DFT results

Sn4S7Se (space group R3m) (under biaxial strain of +2.4% in the (0001) plane) was studied in MACE-MPA-0+D3(BJ) (machine-learned potential), where its V/N equals 23.9 Å3/atom.

Within PBE+U, Ca3Co3B4O12 (space group R3) is found to have a V/N of 12.2 Å3/atom.

PbSiO4 (space group P2_1) was studied in PBE, where its V/N equals 16.5 Å3/atom.

Pb2Sn4S3Se3 (space group P2/m) was studied in PBEsol, where its V/N equals 25.7 Å3/atom.

MgFeO2 (space group R-3m) was studied in PET-OMat-S (machine-learned potential), where its V/N equals 10.1 Å3/atom.

FeIrP (space group Amm2) (-2% biaxial strain in the (001) plane) was studied in PET-OMat-S (machine-learned potential), where its V/N equals 12.6 Å3/atom.

Within PBE, AuAgPb6 (space group R-3m) is found to have a V/N of 28.9 Å3/atom.

Within PBE, NiCu7 (space group Cmmm) is found to have a V/N of 11.7 Å3/atom.

ZnSnN2 (space group R3m) was studied in LDA, where its V/N equals 13.1 Å3/atom.

TaSi2C3 (space group P3m1) (+3% uniaxial strain along [0001]) was studied in PBEsol, where its V/N equals 11.8 Å3/atom.

Within PBEsol, Ag2CuSn (space group P2_1/m) (under biaxial strain of -0.75% in the (010) plane) is found to have a V/N of 16.7 Å3/atom.

Within PET-OMat-S (machine-learned potential), K2CoTiO4 (space group Pmm2) (pressurized to 12 GPa) is found to have a V/N of 11.6 Å3/atom.

InAlN2 (space group Pmn2_1) was studied in PBE, where its V/N equals 13.2 Å3/atom.

Within PBE, AuIn (space group P3m1) is found to have a V/N of 23.2 Å3/atom.

Experimentally, unstrained SiO2 (P3221) has a volume of 12.56 Å³/atom (diffraction). Within PBEsol, alpha-quartz SiO2 (under biaxial strain of +2% in the (0001) plane) is found to have a V/N of 13.4 Å3/atom.

When VN (Fm-3m) is measured, the volume is 8.77 Å³/atom (diffraction). rock salt VN (space group Fm-3m) was studied in r2SCAN, where its V/N equals 8.7 Å3/atom.

Within PBEsol, La2CoTiO6 (space group P4/mmm) is found to have a V/N of 11.4 Å3/atom.

Within SevenNet-0 (machine-learned potential), CdZnW2O8 (space group P2) is found to have a V/N of 12.4 Å3/atom.

Within r2SCAN+D3(BJ), AlB3As4 (space group Imm2) (pressurized to 3 GPa) is found to have a V/N of 15.3 Å3/atom.

Within RPBE, Cd7S2Se5 (space group Immm) (Immm atomic arrangement with 48% mixed pairs) is found to have a V/N of 23.8 Å3/atom.

Within PBE+D3(BJ), GaB3N2P2 (space group Pmm2) is found to have a V/N of 13.0 Å3/atom.

B20 CoGe was studied in r2SCAN, where its V/N equals 12.0 Å3/atom.

La2Ag4TlCd (space group P4/mmm) was studied in r2SCAN, where its V/N equals 23.6 Å3/atom.

When unstrained LaNi2 (Fd-3m) is measured, the volume is 16.56 Å³/atom (diffraction). Within PET-OMat-S (machine-learned potential), C15 LaNi2 (space group Fd-3m) (under biaxial strain of -0.5% in the (110) plane) is found to have a V/N of 16.4 Å3/atom.

Within PBEsol, HfV2TiSi8 (space group Cm) is found to have a V/N of 13.8 Å3/atom.

When unstrained PdCu3 (Pm-3m) is measured, the volume is 12.56 Å³/atom (diffraction). Within r2SCAN+SOC, L12 PdCu3 (space group Pm-3m) (under biaxial strain of -1% in the (111) plane) is found to have a V/N of 12.2 Å3/atom.

Within PET-MAD-S 1.6 (machine-learned potential), Al3As2Sb (space group Cm) (+2% biaxial strain in the (001) plane) is found to have a V/N of 25.6 Å3/atom.

Within PBE, Ti4ZnPbC2 (space group P-6m2) is found to have a V/N of 14.8 Å3/atom.

TlNbC2 (space group P63mc) was studied in MACE-MPA-0+D3(BJ) (machine-learned potential), where its V/N equals 16.0 Å3/atom.

Experimentally, Al2Cu (I4/mcm) has a volume of 14.96 Å³/atom (diffraction). Within PBEsol, fluorite-type Al2Cu (space group Fm-3m) is found to have a V/N of 15.7 Å3/atom.

Within PET-OMat-S (machine-learned potential), Pt7Ag (space group Fm-3m) is found to have a V/N of 15.7 Å3/atom.

Within PBEsol, VFeN2 (space group P-4m2) is found to have a V/N of 9.9 Å3/atom.